DFT results

* ZrTiO4 (zirconium titanate) [Cmmm, no. 65], -1.6% (100) biaxial strain: GGA-PBE (remark: without LO-TO splitting) top optical phonon 790 cm-1; vs expt.: unstrained ZrTiO4 (alloy, Pbcn): highest zone-centre phonon = 799 cm⁻¹ (Raman spectroscopy)
* MoGeSi [Cmmm, no. 65], uniaxial strain ∥ [001]: -1.2%: PET-MAD-S 1.6 (machine-learned potential) energy relative to the unstrained cell 2.670 meV/atom, uniaxial stress, positive in tension -4.938 GPa
* Zn5CdS6 [P3m1, no. 156], +3% (0001) biaxial strain: GGA-PBEsol lattice constant a 3.942 Å, lattice constant c 18.62 Å, density 4.186 g/cm³, mean distance to the nearest neighbour 2.347 Å, shortest distance from Zn to its first shell of neighbours 2.324 Å, longest distance from Zn to its first shell of neighbours 2.380 Å
* Cu2NiPt [Cm, no. 8]: GGA-PBEsol lattice constant a 8.474 Å, lattice constant b 2.648 Å, lattice constant c 4.422 Å, density 13.00 g/cm³, mean distance to the nearest neighbour 2.535 Å, β of the conventional cell 101.3 °